DFT results

trigonal BaSnTeO$_6$ in P312 was studied in HSE, where its volume equals 16 Å³/atom.
Within r²SCAN, the (21-30) surface of RaSn3O4 in P-62c is found to have a surface energy of 0.4 J/m2.
Within r²SCAN, rhombohedral PrMg$_2$Ni$_7$Al$_2$ in R$\bar{3}$m is found to have a bulk modulus of 124 GPa.
AgBO2 in Cc was studied in an optimally tuned hybrid (PBE-based, with a spin-orbit correction), where its computed excess of the least direct gap over the band gap, by the optimally tuned hybrid equals 0.12 eV.
V2Mn3Ga in P-3m1 was studied in r²SCAN, where its volume equals 14 Å³/atom.
Within r²SCAN, orthorhombic VSi in Cmcm is found to have a computed band gap of 0.0 eV.
monoclinic NbVO$_4$ in P2$_1$/c was studied in r2SCAN+U, where its formation energy equals -2.8 eV/atom.
tetragonal La$_{16}$CuSi$_{11}$ in P$\bar{4}$ was studied in r²SCAN (remark: the magnetic order is undecided), where its largest atomic moment equals 0.10 μB and its magnetisation equals 0.02 T.
Sr8CeZr7O24 in P-1 was studied in r2SCAN0, where its formation energy equals -3.6 eV/atom.
monoclinic K$_2$Cd$_2$O$_3$ in P2$_1$/c was studied in r²SCAN, where its volume equals 18 Å³/atom. In experiments on it, the volume is 18.24 Å³/atom (diffraction).
tetragonal CaPd$_4$Ge$_2$ in P4$_2$/mnm was studied in r²SCAN, where its shear modulus equals 39 GPa and its Young's modulus equals 107 GPa.
The (111) surface of cubic Nb$_4$Ga$_2$C in Fd$\bar{3}$m was studied in the study of adsorption in HSE06+D4 (starting from r2SCAN's structures), where its adsorption energy of O by HSE06+D4 equals -2.85 eV.
Within HSE, KSbS2 in C2/c is found to have a computed least direct gap of 2.33 eV. Experiment gives it a band gap of 1.67 eV (polycrystal, 300 K, database entry flagged as not calculated).
inverse spinel magnesium orthotitanate in Imma was studied in HSE, where its computed least direct gap equals 4.40 eV.
Within r²SCAN, the (103) surface of CePd2Si2 in I4/mmm is found to have a surface energy of 1.3 J/m2.
Within HSE, tetragonal Al$_2$SbP in I$\bar{4}$2d is found to have a computed least direct gap of 1.81 eV and a computed band gap with spin-orbit coupling of 1.71 eV.
Within r²SCAN, monoclinic FeRh$_6$Al$_3$ in P2$_1$/m is found to have a volume of 13 Å³/atom.
Within HSE06, of the electrons alone, at long wavelengths, Ag2Nb4O11 in Cc is found to have a birefringence of 0.096 and a refractive index of 2.312.
Within HSE, tetragonal strontium hafnate in I4/mcm is found to have a computed least direct gap of 5.79 eV, a computed band gap with spin-orbit coupling of 5.64 eV, a density of 7.62 g/cm³ and an energy above competing phases of 8 meV/atom. In the lab, SrHfO3 (Pnma) shows a band gap of 6.1 eV (film, spectroscopic ellipsometry). In the lab, SrHfO3 (cubic perovskite, Pm-3m) shows a band gap of 6.1 eV. In the lab, SrHfO3 (orthorhombic perovskite, Pnma) shows a density of 7.6 g/cm³.
Within r²SCAN, the (105) surface of tetragonal Ti$_5$Si$_2$Sb in I4/mcm is found to have a surface energy of 1.9 J/m2.
Within r²SCAN, the (01$\bar{1}$8) surface of rhombohedral V$_5$Ga$_2$C$_3$ in R$\bar{3}$m is found to have a surface energy of 2.3 J/m2.
Within r²SCAN, the (0001) surface of trigonal LaAl$_2$Si$_2$ in P$\bar{3}$m1 is found to have a surface energy of 0.9 J/m2.
The (123) surface of orthorhombic Sr$_3$Mg$_2$In$_9$ in Immm was studied in RPBE (remark: on (123), next to In, Mg and Sr), where its barrier to splitting gaseous H2 in RPBE equals 0.842 eV, its transition-state energy for splitting H2 in RPBE equals 0.84 eV and its energy of H2's fragments side by side in RPBE equals 0.24 eV.
orthorhombic Mn$_2$Ni in Immm (vacancy: Ni) was studied in two-component LDA, unrelaxed, where its positron lifetime with Ni missing equals 173 ps.
rhombohedral Ba$_{15}$Zr$_4$Ti$_{12}$SnO$_{48}$ in R3m was studied in HSE, where its volume equals 13 Å³/atom.
Within r2SCANh, trigonal TlCa$_7$Ag$_{16}$Se$_{16}$ in P$\bar{3}$m1 is found to have a density of 6.19 g/cm³ and an energy above competing phases of 14 meV/atom.
cubic MgZr$_3$Zn$_4$ in Im$\bar{3}$m was studied in r²SCAN, where its density equals 6.38 g/cm³, its energy above competing phases equals 63 meV/atom, its cohesive energy equals 3.32 eV/atom and its states at Fermi level equals 0.81 per eV per atom.
Within HSEsol, monoclinic CuGaTeS in Cc is found to have a formation energy of -0.5 eV/atom.
orthorhombic CuAlSnS$_4$ in Imma was studied in r²SCAN, where its volume equals 19 Å³/atom.
The (201) surface of tetragonal LaPt$_2$Ge$_2$ was studied in r2SCAN+rVV10, where its work function equals 3.6 eV.
monoclinic Ag$_8$NiSn$_3$Te$_4$S$_8$ in Cm was studied in r2SCAN+rVV10, where its bulk modulus equals 55 GPa.
cubic Y$_2$Cr$_2$O$_7$ in Fd$\bar{3}$m was studied in r²SCAN, where its density equals 5.33 g/cm³, its energy above competing phases equals 38 meV/atom and its cohesive energy equals 6.16 eV/atom.